With rev-vdW-DF2, we obtain for tetragonal CdSnS<sub>2</sub> (P4mm) a length of lattice vector a of 5.024 Å, a lattice parameter c of 3.842 Å, a density of 5.054 g cm⁻³ and an average nearest-neighbor distance of 2.643 Å.
With PBEsol, we obtain for trigonal GaAl<sub>2</sub>P<sub>3</sub> (P3m1) a length of lattice vector a of 3.861 Å, a lattice parameter c of 9.456 Å, a density of 2.946 g cm⁻³, an average nearest-neighbor distance of 2.363 Å, a shortest P–X distance (X in the first shell) of 2.359 Å and a longest P–neighbour distance in the first coordination sphere of 2.371 Å.
With PBE+D3(BJ), we obtain for SnBi2Sb2Te7 (P-3m1) (at 0.5 GPa) a length of lattice vector a of 4.337 Å, a lattice parameter c of 23.49 Å, a density of 7.263 g cm⁻³, an average nearest-neighbor distance of 3.067 Å, a shortest Te–X distance (X in the first shell) of 3.016 Å and a longest Te–neighbour distance in the first coordination sphere of 3.238 Å.
With PBEsol, we obtain for SnGeSb4Te8 (Cm) (-2.4% biaxial strain in the (001) plane) a length of lattice vector a of 13.27 Å, a b-axis lattice constant of 5.887 Å, a lattice parameter c of 12.25 Å, a density of 6.452 g cm⁻³, an average nearest-neighbor distance of 2.868 Å and a shortest Sn–X distance (X in the first shell) of 2.876 Å.
With PBE, we obtain for La2VGe6 (C2/m) a length of lattice vector a of 8.636 Å, a b-axis lattice constant of 8.838 Å, a lattice parameter c of 10.44 Å and a conventional unit cell angle β of 102.0 °.
In the lab, LiScAs2O7 (C2) shows a = 6.79, b = 8.532, c = 4.845 Å (single crystal, 293 K, single-crystal X-ray diffraction, on the paper's own axes). Calculations on monoclinic LiScAs<sub>2</sub>O<sub>7</sub> (C2) (under uniaxial strain of -1.2% in the [100] direction) with PBEsol yield a length of lattice vector a of 6.685 Å, a b-axis lattice constant of 8.609 Å, a lattice parameter c of 4.898 Å, a density of 3.808 g cm⁻³, an average nearest-neighbor distance of 1.762 Å and a shortest Li–X distance (X in the first shell) of 2.070 Å.
Experiment gives Co2MnGa (Fm-3m) a = 5.767 Å. With PBEsol, we obtain for full-Heusler Co<sub>2</sub>MnGa a length of lattice vector a of 5.656 Å, a density of 8.905 g cm⁻³ and an average nearest-neighbor distance of 2.449 Å.
Calculations on trigonal ordered Ge<sub>0.25</sub>Si<sub>0.75</sub> (P3m1) with LDA yield a length of lattice vector a of 3.843 Å, a lattice parameter c of 6.351 Å, a density of 3.208 g cm⁻³ and an average nearest-neighbor distance of 2.354 Å.
Calculations on orthorhombic ordered Sc<sub>0.8</sub>Al<sub>0.2</sub>N (Immm) ((010) plane strained biaxially by +1.6%) with PBEsol yield a length of lattice vector a of 3.149 Å, a b-axis lattice constant of 4.392 Å, a lattice parameter c of 15.73 Å, a density of 4.227 g cm⁻³, an average nearest-neighbor distance of 2.183 Å and a shortest N–X distance (X in the first shell) of 2.151 Å.
In the lab, Cu3Se2 (umangite, P-421m) shows a density of 6.604 g/cm³ (X-ray density). With r2SCAN, we obtain for orthorhombic Cu<sub>3</sub>Se<sub>2</sub> (Cmm2) a length of lattice vector a of 8.955 Å, a b-axis lattice constant of 8.956 Å, a lattice parameter c of 4.327 Å, a density of 6.671 g cm⁻³, an average nearest-neighbor distance of 2.435 Å and a shortest Cu–X distance (X in the first shell) of 2.414 Å.
With PBE+U, we obtain for GdV6Pb2Sn4 (P6/mmm) a length of lattice vector a of 5.562 Å and a lattice parameter c of 9.342 Å.
With PBE, we obtain for rhombohedral ordered ZnS<sub>0.75</sub>Se<sub>0.25</sub> (R-3m) (pressurized to 1.5 GPa) a length of lattice vector a of 3.626 Å, a lattice parameter c of 35.85 Å, a density of 5.329 g cm⁻³, an average nearest-neighbor distance of 2.552 Å and an average nearest-neighbor distance at the 6-coordinate Zn site of 2.572 Å.
With PBE, we obtain for monoclinic Rh<sub>11</sub>Co<sub>4</sub>Zn (P2/m) a length of lattice vector a of 6.350 Å, a b-axis lattice constant of 5.721 Å, a lattice parameter c of 6.472 Å and a conventional unit cell angle β of 90.50 °.
In the lab, unstrained LuGa3 (Pm-3m) shows a = 4.169 Å (diffraction). Calculations on L12 LuGa<sub>3</sub> (under uniaxial strain of +3% in the [111] direction) with PBE yield a length of lattice vector a of 4.238 Å, a density of 8.387 g cm⁻³, an average nearest-neighbor distance of 2.960 Å, a shortest Ga–X distance (X in the first shell) of 2.960 Å, a longest Ga–neighbour distance in the first coordination sphere of 3.033 Å and an average transverse strain of -0.684 %.
With PBEsol, we obtain for a two-dimensional (2D) nanosheet of C (carbon) a length of lattice vector a of 2.458 Å, an average nearest-neighbor distance of 1.419 Å and a geometric thickness (center to center of the outermost atoms) of 0.000 Å.
With PBE, we obtain for LiNi6AsP3 (P-6m2) a length of lattice vector a of 6.744 Å and a lattice parameter c of 3.413 Å.
With rVV10, we obtain for tetragonal Cu<sub>2</sub>CdSnO<sub>4</sub> (P4mm) a length of lattice vector a of 3.876 Å, a lattice parameter c of 7.745 Å, a density of 6.025 g cm⁻³ and an average nearest-neighbor distance of 2.045 Å.
Calculations on monoclinic Cr<sub>2</sub>VTe<sub>4</sub> (C2/m) ((001) plane strained biaxially by -1%) with PBEsol yield a length of lattice vector a of 13.37 Å, a b-axis lattice constant of 3.857 Å, a lattice parameter c of 6.859 Å, a density of 7.172 g cm⁻³, an average nearest-neighbor distance of 2.676 Å and a shortest Cr–X distance (X in the first shell) of 2.660 Å.
With PBEsol, we obtain for a sheet of AgBiCl4 (+4% uniaxial strain along a shortest lattice vector) a length of lattice vector a of 4.129 Å, a b-axis lattice constant of 6.911 Å, an average nearest-neighbor distance of 2.707 Å, a geometric thickness (center to center of the outermost atoms) of 3.097 Å, a shortest Bi–X distance (X in the first shell) of 2.676 Å and a longest Bi–neighbour distance in the first coordination sphere of 2.762 Å.
With PBE, we obtain for monoclinic CrFeAlSb (P2<sub>1</sub>) (under uniaxial strain of +1% in the [001] direction) a length of lattice vector a of 4.900 Å, a b-axis lattice constant of 5.044 Å, a lattice parameter c of 4.995 Å, a density of 6.903 g cm⁻³, an average nearest-neighbor distance of 2.544 Å and a shortest Cr–X distance (X in the first shell) of 2.604 Å.
Calculations on rhombohedral Li<sub>2</sub>BiNbO<sub>6</sub> (R-3) ((0001) plane strained biaxially by -0.5%) with PBE yield a length of lattice vector a of 5.240 Å, a lattice parameter c of 14.53 Å, a density of 5.939 g cm⁻³, an average nearest-neighbor distance of 1.981 Å, a shortest Bi–X distance (X in the first shell) of 2.134 Å and a longest Bi–neighbour distance in the first coordination sphere of 2.134 Å.
With PBEsol, we obtain for trigonal AlBN<sub>2</sub> (P3m1) a length of lattice vector a of 2.853 Å, a lattice parameter c of 4.675 Å, a density of 3.316 g cm⁻³, an average nearest-neighbor distance of 1.641 Å, a shortest N–X distance (X in the first shell) of 1.516 Å and a longest N–neighbour distance in the first coordination sphere of 1.895 Å.
Calculations on rhombohedral CdMnO<sub>2</sub> (R-3m) (pressurized to 15 GPa) with PBE yield a length of lattice vector a of 3.172 Å, a lattice parameter c of 15.60 Å, a density of 7.308 g cm⁻³, an average nearest-neighbor distance of 2.209 Å, a shortest O–X distance (X in the first shell) of 2.170 Å and a longest O–neighbour distance in the first coordination sphere of 2.327 Å.
Calculations on monoclinic LaYO<sub>3</sub> (lanthanum yttriate) (C2/m) ((001) plane strained biaxially by -2%) with r2SCAN yield a length of lattice vector a of 13.30 Å, a b-axis lattice constant of 3.759 Å, a lattice parameter c of 6.625 Å, a density of 6.273 g cm⁻³, an average nearest-neighbor distance of 2.290 Å and a shortest O–X distance (X in the first shell) of 2.162 Å.
With PBE, we obtain for orthorhombic CoAu<sub>2</sub>Ag (Pmm2) ((001) plane strained biaxially by +0.5%) a length of lattice vector a of 2.797 Å, a b-axis lattice constant of 4.637 Å, a lattice parameter c of 5.088 Å, a density of 14.11 g cm⁻³, an average nearest-neighbor distance of 2.797 Å and a shortest Ag–X distance (X in the first shell) of 2.797 Å.
Calculations on cubic ordered In<sub>0.25</sub>Ga<sub>0.75</sub>As (P-43m) with r2SCAN yield a length of lattice vector a of 5.779 Å, a density of 5.366 g cm⁻³ and an average nearest-neighbor distance of 2.488 Å.
With PBEsol, we obtain for orthorhombic Y<sub>2</sub>Se<sub>2</sub>HI (Pmm2) ((010) plane strained biaxially by +3%) a length of lattice vector a of 3.876 Å, a b-axis lattice constant of 3.847 Å, a lattice parameter c of 9.862 Å, a density of 5.236 g cm⁻³, an average nearest-neighbor distance of 2.557 Å and a shortest I–X distance (X in the first shell) of 2.998 Å.
Calculations on trigonal ordered ZnSe<sub>0.5</sub>Te<sub>0.5</sub> (P3m1) (pressurized to 8 GPa) with PBEsol yield a length of lattice vector a of 3.977 Å, a lattice parameter c of 6.575 Å, a density of 6.219 g cm⁻³, an average nearest-neighbor distance of 2.403 Å, a shortest Zn–X distance (X in the first shell) of 2.356 Å and a longest Zn–neighbour distance in the first coordination sphere of 2.534 Å.
Calculations on orthorhombic ordered Mo<sub>0.75</sub>W<sub>0.25</sub>Se<sub>2</sub> (Imm2) with r2SCAN+rVV10 yield a length of lattice vector a of 3.309 Å, a b-axis lattice constant of 26.26 Å, a lattice parameter c of 5.732 Å, a density of 7.358 g cm⁻³ and an average nearest-neighbor distance of 2.531 Å.
With PBE+D3(BJ), we obtain for 1T-SnSSe ((0001) plane strained biaxially by -0.5%) a length of lattice vector a of 3.735 Å, a lattice parameter c of 5.938 Å, a density of 5.318 g cm⁻³, an average nearest-neighbor distance of 2.638 Å, a shortest Sn–X distance (X in the first shell) of 2.609 Å and a longest Sn–neighbour distance in the first coordination sphere of 2.695 Å.
Calculations on tetragonal ordered Sc<sub>0.6</sub>Ga<sub>0.4</sub>N (I4/mmm) with PBEsol yield a length of lattice vector a of 3.137 Å, a lattice parameter c of 21.47 Å, a density of 5.411 g cm⁻³, an average nearest-neighbor distance of 2.090 Å, a shortest Ga–X distance (X in the first shell) of 1.990 Å and a longest Ga–neighbour distance in the first coordination sphere of 2.219 Å.
Measurements on unstrained AgFeO2 (delafossite, R-3m) find a density of 6.39 g/cm³ (single crystal, Berman balance in toluene). With PBE, we obtain for AgFeO2 (Cmcm) (+3% uniaxial strain along [100]) a length of lattice vector a of 3.110 Å, a b-axis lattice constant of 5.332 Å, a lattice parameter c of 12.41 Å, a density of 6.315 g cm⁻³, an average nearest-neighbor distance of 2.062 Å and a shortest O–X distance (X in the first shell) of 2.050 Å.